orthorhombic RhNi3Ta2 (space group Amm2, #38) by HSE06 hybrid DFT -> mean density of states in a window of roughly ±0.4 eV centred on EF 0.324 states/eV per atom, maximum zone-centre vibrational frequency of the computational cell 258.7 cm⁻¹
tetragonal Mo5Ta3 (space group I4mm, #107) by GGA-PBEsol -> mean density of states in a window of roughly ±0.4 eV centred on EF 0.520 states/eV per atom
monoclinic AgKF5 (space group C2/m, #12), (100) face, thickness t = 12.7 Å by mBEEF -> mean density of states in a window of roughly ±0.2 eV centred on EF 0.069 states/eV per atom
monoclinic Ti5HfN5 (space group C2/m, #12) by r²SCAN+SOC -> mean density of states in a window of roughly ±0.4 eV centred on EF 0.465 states/eV per atom
hexagonal In2Mg3Ca3 (space group P-62m, #189) by r2SCAN meta-GGA -> mean density of states in a window of roughly ±0.2 eV centred on EF 0.538 states/eV per atom
TlCdF2Cl (space group P4mm), neutral Cd vacancy, 30-atom cell by r²SCAN+rVV10 -> average outward relaxation of the first-neighbor shell around the defect 0.136 Å, maximum displacement of a host atom from its unrelaxed position 1.148 Å
delafossite CoPdO2 (space group R-3m, #166), Fe_Pd, sublattice concentration 1/7 by GGA-PBEsol -> substitution energy 0.0 eV
tetragonal Al5Cu2Ni2Co (space group P4mm, #99), Pb_Al (next to 6 Al, 4 Co and 4 Cu), sublattice concentration 1/20 by r2SCAN meta-GGA -> a 2.913 Å, unit cell dimension c 14.67 Å, average distance from the dopant site to its 14 nearest neighbors 2.795 Å, ΔV_atom/V_atom 2.499 %
monoclinic Pt3TeS5 (space group Cm, #8), isolated sheet, 2 layers thick by DFT-LDA (remark: doubtful) -> VBM depth below vacuum 5.0 eV
orthorhombic HgNO3I (space group Pnma, #62) by HSE06+D3 -> a 7.527 Å, unit-cell parameter b 5.416 Å, unit cell dimension c 12.37 Å, theoretical density 5.130 g/cm³, mean distance to the closest neighbouring atom 1.713 Å, mean interlayer distance 6.185 Å
RbNa2Bi (space group Fm-3m), (110) surface, 11.3 Å film by PET-MAD-S 1.6 (machine-learned potential) -> specific surface energy 0.3 J m⁻²
cubic CmPt2 (space group Fd-3m, #227), neutral Cm_Pt, 24-atom simulation cell by HSE06 hybrid DFT -> mean density of states in a window of roughly ±0.4 eV centred on EF 0.409 states/eV per atom, near-EF spin polarization 12.27 %, M_tot per cell 64.85 μB, largest on-site spin moment 6.946 μB
tetragonal Sn2Mg2Sr (space group P4/nmm, #129), (100) face, thickness t = 9.5 Å by GGA-PBEsol -> WF 3.5 eV
Sc10Ga3As3 (space group P-62m) by r²SCAN+SOC -> mean density of states in a window of roughly ±0.4 eV centred on EF 0.632 states/eV per atom
WSi2C3 (space group P3m1), neutral C vacancy (next to 3 Si and 1 W), 24-atom cell, from the pure elements by TM -> energy of formation 1.7 eV
Sr2NiF6 (space group P-3m1) by LDA+U -> net spin moment 0.2 μB/atom
trigonal AgPt2Te3 (space group P-3m1, #164) by MACE-MPA-0 (machine-learned potential) -> elastic tensor component C44 6.91 GPa, Voigt-Reuss-Hill Poisson ratio ν_VRH 0.377, longitudinal acoustic velocity (polycrystalline average) 2.665 km/s, speed of sound (shear waves, polycrystal) 1.184 km/s, Debye temperature ΘD from the average sound velocity 136.1 K
In8Se7S (space group R3m) by r²SCAN+D3(BJ) -> calculated energy band gap 0.8 eV
tetragonal V2ScLaO8 (space group I-4m2, #119) by HSE06 hybrid DFT -> volume 13 Å³/atom
trigonal GaNi4Zr2Sb (space group P-3m1, #164), neutral Va_Sb, 32-atom simulation cell by MS1 -> mean density of states in a window of roughly ±0.4 eV centred on EF 0.552 states/eV per atom
B3NPAs (space group Cm), (010) surface, 4.4 Å film by r2SCAN meta-GGA -> specific surface energy 0.9 J m⁻²
Al2Mo4W (space group R3m) by rMS-RPBEl -> mean density of states in a window of roughly ±0.4 eV centred on EF 0.789 states/eV per atom
D024 Pt3Ti (space group P63/mmc, #194), (0001) face, thickness t = 11.2 Å by optB88-vdW -> WF 5.5 eV [lab value: Pt3Ti (Pm-3m): work function 5.02 eV (single crystal, (111) face, ultraviolet photoelectron spectroscopy)]
tetragonal Zr2HfC3 (space group I4/mmm, #139), (110) face, thickness t = 9.3 Å by r2SCAN meta-GGA -> mean density of states in a window of roughly ±0.2 eV centred on EF 0.145 states/eV per atom